Computed values

r2SCAN+U predicts that monoclinic FeCa2SbO6 (space group P21/m) has a magnetic moment per atom of 0.00 μ_B/atom.

r2SCAN+rVV10 predicts that triclinic Cs2SbCl4F2 (space group P-1) has a magnetic moment per atom of 0.00 μ_B/atom.

r2SCAN predicts that tetragonal Ga2Pd5Yb (space group I4/mmm) has a magnetic moment per atom of 0.00 μ_B/atom.

r2SCAN predicts that cubic AlHfCo2 (space group Fm-3m) has a magnetic moment per atom of 0.00 μ_B/atom. As measured, it has a saturation moment per atom of 0.205 μB.

r2SCAN gives tetragonal Al5ZrY4 (space group P4/mmm) a magnetic moment per atom of 0.07 μ_B/atom.

r2SCAN gives triclinic Ru2MnRbO8 (space group P-1) a magnetic moment per atom of 0.00 μ_B/atom.

r2SCAN+U gives Cs2LiCr3F12 (space group R-3m) a magnetic moment per atom of 0.50 μ_B/atom.

r2SCAN gives rhombohedral PtPuH6 (space group R-3m) a magnetic moment per atom of 0.00 μ_B/atom.